We ran revTPSS on B2 NiAl (Pm-3m, cubic) and found that its V/N is 11.7 Å³ per atom. When it is measured, the volume is 11.96 Å³/atom (diffraction).
When alpha-Bi2O3 (P21/c) is calculated with r²SCAN+rVV10, the enthalpy of formation is -1.35 eV/atom. In the lab, it shows a formation enthalpy of -573.2 kJ/mol.
We ran PBE0 on Si and found that its calculated electronic band gap is 1.78 eV. Measurements on it find a band gap of 1.1 eV (diamond structure, 0 K).
When SbSBr (Pnma, orthorhombic) (geometry optimized at the r²SCAN+rVV10 level) is calculated with G0W0@r²SCAN, the calculated electronic band gap is 2.67 eV. In the lab, it shows a band gap of 2.22 eV.
When MgBr<sub>2</sub> (P-3m1, trigonal) is calculated with LAK, the V/N is 27.2 Å³ per atom.
When cubic perovskite TlMnCl<sub>3</sub> is calculated with r²SCAN+U+rVV10, the enthalpy of formation is -1.47 eV/atom.
When clathrate-I Ba<sub>4</sub>Au<sub>3</sub>Ge<sub>20</sub> is calculated with LAK, the enthalpy of formation is -0.28 eV/atom.
When B2 RuAl is calculated with r²SCAN+rVV10, the elastic modulus C<sub>33</sub> is 354 GPa, the elastic modulus C<sub>44</sub> is 138 GPa and the elastic modulus C<sub>66</sub> is 138 GPa.
We ran optB86b-vdW on Hg<sub>2</sub>SO<sub>4</sub> (P2/c, monoclinic) and found that its lattice parameter a is 6.303 Å, its cell parameter along the b axis is 4.456 Å, its cell parameter along the c axis is 8.498 Å and its crystallographic angle β is 92.49 °. Experimentally, it has a = 6.277, b = 4.429, c = 8.36 Å (single crystal, 295 K, single-crystal X-ray diffraction, on the paper's own axes).
When C15 NbCr2 (Fd-3m) is calculated with rev-vdW-DF2, the enthalpy of formation is -0.03 eV/atom. Measurements on it find a formation enthalpy of -20.9 kJ/mol.
When monoclinic CuF<sub>2</sub> is calculated with BLYP (remark: in its own antiferromagnetic order), the net magnetic moment μ is 0.00 μB/atom.
We ran revPBE+D3 on Li<sub>2</sub>WO<sub>3</sub>(TeO<sub>3</sub>) (P2<sub>1</sub>/c, monoclinic) and found that its lattice parameter a is 5.373 Å, its cell parameter along the b axis is 12.902 Å, its cell parameter along the c axis is 8.487 Å and its crystallographic angle β is 125.15 °.
We ran r²SCAN+D4 on LaAgSb2 (P4/nmm) and found that its lattice parameter a is 4.389 Å and its cell parameter along the c axis is 11.011 Å. As measured, it has a = 4.39, c = 10.84 Å (tetragonal high-temperature phase).
We ran vdW-DF3-opt2 on Ti3GeC2 (P63/mmc) and found that its elastic modulus C<sub>33</sub> is 339 GPa, its elastic modulus C<sub>44</sub> is 139 GPa and its elastic modulus C<sub>66</sub> is 136 GPa.
We ran r²SCAN with its own U and V on perovskite HoCoO<sub>3</sub> (based on the r²SCAN + U crystal structure) (remark: 4f levels left out) and found that its calculated electronic band gap is 3.11 eV.
When L12 CoPt<sub>3</sub> is calculated with r²SCAN0, the lattice parameter a is 3.879 Å. Measurements on CoPt3 (Pm-3m) find a = 3.831 Å (ordered Cu3Au type).
When spinel CdIn<sub>2</sub>O<sub>4</sub> (Fd-3m, cubic) is calculated with HSEsol, the calculated electronic band gap is 2.56 eV.
We ran HSE06 with spin-orbit coupling on Ba<sub>3</sub>Bi<sub>2</sub>TeO<sub>9</sub> (P-3c1, trigonal) (geometry optimized with r2SCAN) and found that its calculated E<sub>g</sub>^dir is 2.38 eV.
When brucite (Mg(OH)<sub>2</sub>) is calculated with rev-vdW-DF2, the elastic modulus C<sub>33</sub> is 63.0 GPa, the elastic modulus C<sub>44</sub> is 26.3 GPa and the elastic modulus C<sub>66</sub> is 57.2 GPa. Measurements on it find a C33 of 46.3 GPa (brucite, trigonal, single crystal, 300 K, Brillouin scattering) and a C44 of 21.7 GPa (brucite, trigonal, single crystal, 300 K, Brillouin scattering).
We ran r²SCAN on CaC2-type LuC2 (I4/mmm) and found that its enthalpy of formation is -0.24 eV/atom. Experiment gives it a formation enthalpy of -117 kJ/mol, or -0.404 eV/atom (298 K).
When almandine (Fe<sub>3</sub>Al<sub>2</sub>Si<sub>3</sub>O<sub>12</sub>) is calculated with BEEF-vdW (remark: in its own antiferromagnetic order), the net magnetic moment μ is 0.00 μB/atom.
When Bi<sub>4</sub>GeTe<sub>7</sub> (P-3m1, trigonal) is calculated with LAK, the V/N is 37.3 Å³ per atom.
When Ba5Ta4O15 (P-3m1) is calculated with RPBE, the enthalpy of formation is -2.84 eV/atom.
When FeI2 (P-3m1) is calculated with revTPSS, the V/N is 39.6 Å³ per atom.